Simulation summary

Task: estimate the r²SCAN result for triclinic ZnCuCd₅STe₆ (P1, no. 1) (closely spaced impurity pair).
Answer: a 7.683 Å, lattice constant b 8.871 Å, c 14.09 Å and shortest Cu–Cu distance 4.298 Å

Task: estimate the MS0 result for tetragonal Ni₂Fe₂Mn (P4/mmm, no. 123).
Answer: D(E) averaged from about 0.4 eV below to about 0.4 eV above EF 0.680 states/eV per atom, DOS spin polarization near EF -50.30 % and largest on-site spin moment 3.634 Bohr magnetons

Q: What does DFT-LDA give for K2LaO6I (Fm-3m)?
A: The calculated widest gap in the density of states around EF is 2.148 eV and the calculated energy gap between occupied and unoccupied states is 2.148 eV.

Q: What does HSE12s give for rhombohedral Ni₃Cu₂Ge₂ (R-3m, no. 166)?
A: The calculated band gap is 0.00 eV.

Q: What does HSE12 give for a neutral Se vacancy (site 3 of 4) in Hg2Zn5Se7 (Imm2) (28-atom cell)?
A: The calculated widest gap in the density of states around EF is 2.093 eV and the calculated energy gap between occupied and unoccupied states is 2.093 eV.

Q: What does r²SCAN give for Hg substituting for Na (Hg_Na) in monoclinic Na₂KCsTe₂ (C2/m, no. 12) (substituted fraction x = 1/8)?
A: The energy of substitution is 1.88 eV.

Q: What does HSE give for Pb substituting for Ga (Pb_Ga) in tetragonal Sn₂GaSb (I-42d, no. 122) (substituted fraction x = 1/8) (remark: doubtful: it includes the strain energy of another functional's geometry)?
A: The energy of substitution is 0.90 eV.

Q: What does HSE12s give for the (110) surface of Ba4GaO (Pmn21) (12.4 Å film)?
A: The D(E) averaged from about 0.2 eV below to about 0.2 eV above EF is 0.777 states/eV per atom.

Task: estimate the r2SCAN+D3(BJ) result for a free-standing 2D crystal of monoclinic BiSb₃Se₄Te₂ (Cm, no. 8) (3L) (remark: doubtful).
Answer: energy of cleavage 0.31 J/m2

Task: estimate the GGA-PBEsol result for the (100) facet of tetragonal Rh₂Ti₂Y (I4/mmm, no. 139) (thickness t = 4.2 Å).
Answer: surface energy 1.76 J/m2

Task: estimate the SevenNet-l3i5 (machine-learned potential) result for trigonal Ta₂FeBa₃O₉ (P-3m1, no. 164).
Answer: bulk elastic modulus 128 GPa

Q: What does WC give for the (10-10) facet of hexagonal AlAu₂Hf (P6₃/mmc, no. 194) (thickness t = 3.8 Å) (remark: doubtful: it includes the strain energy of another functional's geometry)?
A: The surface energy is 1.96 J/m2.

Task: estimate the PBEsol+D3(BJ) result for monoclinic Ga₆In₂Se₇S (Cm, no. 8).
Answer: orientationally averaged effective hole mass (harmonic average) 0.272 m0

Q: What does GGA-PBEsol give for the (311) surface of L12 Ni3Ge (Pm-3m) (4.3 Å film)?
A: The surface energy is 2.19 J/m2.

Task: estimate the r²SCAN result for V substituting for Nb in TaNb2W4Mo (Pmmm) (1 in 8).
Answer: energy of substitution 0.05 eV

Task: estimate the BEEF-vdW result for a neutral F interstitial (Fᵢ) in α-cristobalite BeF₂ (P4₁2₁2, no. 92) (48-atom supercell).
Answer: calculated widest gap in the density of states around EF 7.344 eV and calculated energy gap between occupied and unoccupied states 0.172 eV

Task: estimate the HSE result for the (010) facet of monoclinic SnTl₂HgI₄ (C2/m, no. 12) (thickness t = 11.6 Å).
Answer: calculated band gap 2.38 eV

Task: estimate the r²SCAN result for Eu substituting for La (Eu_La) in delafossite CuLaO₂ (substituted fraction x = 1/8).
Answer: net spin magnetic moment per cell 6 Bohr magnetons and largest on-site spin moment 6.177 Bohr magnetons

Q: What does r²SCAN give for the (001) facet of tetragonal VTlK₂Se₄ (I-42m, no. 121) (thickness t = 19.1 Å)?
A: The surface energy is 0.20 J/m2.

Q: What does DFT-LDA give for the (11-20) facet of rhombohedral HfBaAs₂ (R-3m, no. 166) (thickness t = 10.0 Å)?
A: The work function Φ is 3.60 eV.

Q: What does r2SCAN+D3(BJ) give for monoclinic VMo₃TeSSe₆ (Pm, no. 6)?
A: The D_calc is 6.504 g cm⁻³, the average nearest-neighbour interatomic distance is 2.489 Å, the a is 5.746 Å, the lattice constant b is 3.319 Å, the c is 13.02 Å and the interaxial angle β in the conventional cell is 90.47 degrees.

Task: estimate the HSE result for Ta4ScV7 (Cmm2) (close pair) (remark: doubtful: it includes the strain energy of another functional's geometry).
Answer: pair interaction energy E_int (negative values indicate attraction) -0.421 eV

Task: estimate the PET-OMat-S (machine-learned potential) result for a neutral Zn vacancy defect (Vac_Zn) (site 1 of 2) in monoclinic Zn₂Cd₃SSe₄ (Cm, no. 8) (30-site supercell, all Δμ = 0 relative to the elemental phases).
Answer: E_form 3.04 eV

Task: estimate the vdW-DF-cx result for Cr2TiO4 (C2/c).
Answer: largest on-site spin moment 3.331 Bohr magnetons

Task: estimate the MS0 result for a neutral Zr-on-Sc antisite in Sc6ZrS8 (Fm-3m) (30-atom cell).
Answer: D(E) averaged from about 0.4 eV below to about 0.4 eV above EF 0.468 states/eV per atom

Task: estimate the BEEF-vdW result for the (110) surface of FeRhAl2 (P4/mmm) (8.2 Å film).
Answer: magnetization M 0.49 μB/atom

Experimentally, ZnS (F-43m) has a volume of 20.51 Å³/atom (diffraction).
Task: estimate the Stillinger-Weber (force field) result for cubic ZnS.
Answer: volume per atom 19.7 Å³ per atom

Task: estimate the MS-B86bl result for the (100) facet of orthorhombic Ti₂WHfO₈ (Cmmm, no. 65) (thickness t = 9.9 Å) (remark: doubtful: the cells may differ in a second way, such as a distortion that only some of them made, so their differences needn't come from the stated change).
Answer: work function Φ 4.04 eV

Task: estimate the MACE-MPA-0 (machine-learned potential) result for a neutral Pd vacancy defect (Vac_Pd) (12-fold site) in tetragonal Pd₅LaCaAs₂ (P4/mmm, no. 123) (36-site supercell, all Δμ = 0 relative to the elemental phases).
Answer: E_form 0.57 eV

Task: estimate the AM05 result for rhombohedral AlInSb₂ (R3m, no. 160) (-1% in-plane biaxial strain, (0001)-oriented (pseudocubic {111})).
Answer: calculated widest gap in the density of states around EF 0.466 eV and calculated energy gap between occupied and unoccupied states 0.466 eV

Q: What does r2SCAN+rVV10 give for Lu substituting for Ba (Lu_Ba) (site 1 of 2) in 4H-CrBaO₃ (substituted fraction x = 1/8) (remark: not the ground state)?
A: The D(E) averaged from about 0.4 eV below to about 0.4 eV above EF is 0.414 states/eV per atom, the DOS spin polarization near EF is 100 %, the net spin magnetic moment per cell is 17 Bohr magnetons and the largest on-site spin moment is 2.342 Bohr magnetons.

Task: estimate the SevenNet-0 (machine-learned potential) result for orthorhombic Sn₂HfGeO₈ (Immm, no. 71).
Answer: volume per atom 12.0 Å³ per atom